Calculations on Nb3NiBi2PbTlO13 (P1, triclinic) with r2SCAN meta-GGA yield a computed band gap of 0.9 eV.

Calculations on hexagonal GaErO3 with HSE06 hybrid DFT (remark: 4f levels left out) yield a computed band gap of 4.7 eV.

Calculations on CsRbMgCd2Te4 (P212121) with r2SCAN+rVV10 yield a computed band gap of 2.4 eV.

Calculations on CsCuGeSe3 (P4cc) with HSE06 hybrid DFT yield a computed band gap of 2.3 eV.

Calculations on cesium aluminate (Fd-3m, cubic) with r2SCANh yield a computed band gap of 6.2 eV.

With DD-r2SCANH with spin-orbit coupling, we obtain for WMgCaBaN4 (P21/c, monoclinic) a computed band gap of 3.6 eV.

With r2SCAN+rVV10, we obtain for HgP2 (I4122, tetragonal) a computed band gap of 0.0 eV.

Calculations on HgGe3Si4As2 (P-3m1) with r2SCAN+rVV10 yield a computed band gap of 0.5 eV.

With r2SCAN meta-GGA, we obtain for CaGeN2 (P41212) a computed band gap of 3.3 eV.

With TASK, we obtain for Sn2Na2O3 (I213, cubic) a computed band gap of 1.1 eV.

With r2SCAN+rVV10, we obtain for InTe (Fm-3m) a computed band gap of 0.0 eV. Measurements on InTe (I4/mcm) find a band gap of 0.22 eV (polycrystal, optical absorption).

With HSE06 hybrid DFT, we obtain for silicon nitride (C2/m, monoclinic) a computed band gap of 5.1 eV. Experimentally, Si3N4 (cubic spinel, Fd-3m) has a band gap of 4.8 eV (powder, soft X-ray absorption and emission spectroscopy).

With r2SCAN meta-GGA, we obtain for calcium pyroborate (P21/c, monoclinic) a computed band gap of 5.2 eV.

Calculations on MnRaO3 (P63/mmc, hexagonal) with HSE06 hybrid DFT yield a computed band gap of 4.0 eV.

Calculations on BiMgCdAlTe2 (P3m1) with HSE06 hybrid DFT yield a computed band gap of 1.0 eV.

With r2SCAN meta-GGA, we obtain for Ta2W3Si10 (C2/m) a computed band gap of 0.0 eV.